Ho6HgS4 (Cmcm) by r2SCAN+rVV10 → atomic volume 22.4 Å³/atom
Y4N3 (R-3m) by r2SCAN+D4 → formation energy from the elements -1.72 eV/atom
SrCaTi2O6 (Cmcm) by HSE06 → formation energy from the elements -3.26 eV/atom
Cu<sub>2</sub>TiSe<sub>3</sub> (No. 12) by HSE06 → calculated bandgap energy 0.84 eV
monoclinic Ga<sub>2</sub>S<sub>3</sub> (No. 9) by HSE06 → calculated bandgap energy 2.92 eV [observed: band gap 3.2 eV]
Cu2Al2Te3S (C2) by r²SCAN → κ<sub>ph</sub>,a (300 K, r2SCAN BTE) 7.51 W m⁻¹ K⁻¹, lattice thermal cond. κ<sub>latt</sub> ∥ b (T = 300 K, r2SCAN, Boltzmann eq.) 6.26 W m⁻¹ K⁻¹, κ<sub>ph</sub> ∥ c (300 K, BTE, r2SCAN) 6.96 W m⁻¹ K⁻¹, phonon mean free path at which the normalized cumulative κ<sub>L</sub> reaches 0.5 (BTE with r2SCAN, T = 300 K) 160.5 nm, mean κ<sub>lat</sub> at 300 K with no phonon–isotope scattering (r2SCAN phonon BTE) 7.05 W m⁻¹ K⁻¹, r2SCAN BTE 4ph share of heat-carrying phonon scattering at T = 300 K 12.1 %
Cs2PaF7 (C2/c) by r²SCAN → atomic volume 18.4 Å³/atom [observed: volume 18.07 Å³/atom (100 K, diffraction)]
Rh<sub>4</sub>Ge<sub>3</sub>As (No. 6) by r²SCAN → electrical resistivity due to phonon scattering at 300 K in the direction of highest conductivity (r²SCAN plus any spin-orbit coupling correction) 19.60 μΩ-cm